Ba3V2O8 (space group R-3m) / r²SCAN / bulk modulus B_0 79 GPa
BiCu3Ni4O12 (space group Im-3) / r²SCAN / bulk modulus B_0 220 GPa
Sr3Ti2O6 (space group I4/mmm) / r²SCAN / bulk modulus B_0 127 GPa
TlNbSe2 (space group P-6m2) / r²SCAN / bulk modulus B_0 60 GPa
BaPt2P3 (space group P21/c) / r²SCAN / bulk modulus B_0 96 GPa
PKU-5 (Al4B6O15) / r²SCAN / bulk modulus B_0 113 GPa
Y3Co3Ru (space group Cmcm) / r²SCAN / bulk modulus B_0 95 GPa
Mg4Te3S (space group Pmm2) / r²SCAN / bulk modulus B_0 41 GPa
perovskite YCrO3 / r²SCAN / bulk modulus B_0 208 GPa [experiment: bulk modulus 208 GPa (GdFeO3-type perovskite, isothermal, from high-pressure compression)]
MoTe (space group P63/m) / r²SCAN / bulk modulus B_0 19 GPa
Ca(OH)2-II / r²SCAN+rVV10 / bulk modulus B_0 59 GPa [experiment: Ca(OH)2 (P-3m1): bulk modulus 32.2 GPa (single crystal, Brillouin scattering)]
La3Co (space group Pnma) / GGA-PBEsol / bulk modulus B_0 39 GPa
double perovskite Ba2MnMoO6 (space group Fm-3m) / r²SCAN+U / bulk modulus B_0 133 GPa
Mg4Pt2Ag (space group R-3m) / r²SCAN / bulk modulus B_0 88 GPa
BaBi2O6 (space group P-31m) / r²SCAN / bulk modulus B_0 77 GPa
Cr2TiS4 (space group C2/m) / r²SCAN / bulk modulus B_0 79 GPa
CaAu2Cd5 (space group Immm) / GGA-PBEsol / bulk modulus B_0 56 GPa
CaN2 (space group I4/mmm) / r²SCAN / bulk modulus B_0 87 GPa [experiment: bulk modulus 89 GPa (298 K, synchrotron powder XRD in a diamond-anvil cell)]
HfZr5N4 (space group R-3m) / r²SCAN / bulk modulus B_0 201 GPa
Ti6Si2B (space group P-62m) / r²SCAN / bulk modulus B_0 158 GPa
Ba2FeUO6 (space group Fm-3m) / r²SCAN / bulk modulus B_0 145 GPa
SrPaCl6 (space group R-3) / r²SCAN+rVV10 / bulk modulus B_0 18 GPa
MoC (space group F-43m) / r²SCAN / bulk modulus B_0 235 GPa
Fe2Ir3 (space group R-3m) / r²SCAN / bulk modulus B_0 275 GPa
Ca3Cu4Ge4 (space group Immm) / r²SCAN / bulk modulus B_0 79 GPa
TaRu2 (space group Pnma) / r²SCAN / bulk modulus B_0 280 GPa
Ba3Ga2Al3 (space group P63/mmc) / r²SCAN / bulk modulus B_0 39 GPa
BaGe2P2 (space group P42mc) / r²SCAN / bulk modulus B_0 54 GPa
Sr5P2O2 (space group P4/mmm) / r²SCAN+rVV10 / bulk modulus B_0 57 GPa
CaLaFeWO6 (space group Pc) / r²SCAN+U / bulk modulus B_0 151 GPa
α-Y2TiO5 / r²SCAN / bulk modulus B_0 148 GPa
FeSiB (space group C2/m) / r²SCAN / bulk modulus B_0 213 GPa